formula & symmetry & case & functional & remark & result & lab value \\
\hline
CsTlCrO$_{3}$ & Cmcm & - & r²SCAN & - & largest single-site spin moment (m$_{max}$) 1.930 μ_B & - \\
PtSn$_{4}$ & Ccce & uniaxial strain ε = +1.5% along [001] & PBE & - & calculated band gap E$_{g}$ 0.00 eV & unstrained PtSn4 (orthorhombic PtSn4 type, Ccce): band gap = 0 eV (metallic, no gap) \\
SiGe & Ama2 & +2% uniaxial strain along [010] & GW (G0W0 from PBE) & doubtful: the step to a band edge, which was taken from another method's bands, may not hold here & calculated band gap E$_{g}$ 0.77 eV & Si0.5Ge0.5 (alloy, amorphous): optical gap = 1.43 eV (film, hydrogenated a-Si,Ge:H, about 50 at.% Ge, magnetron sputtered, Tauc plot) \\
Cd$_{2}$F$_{3}$Cl & R3m & at a pressure of 2 GPa & PBE & - & calculated minimum direct band gap 2.754 eV & - \\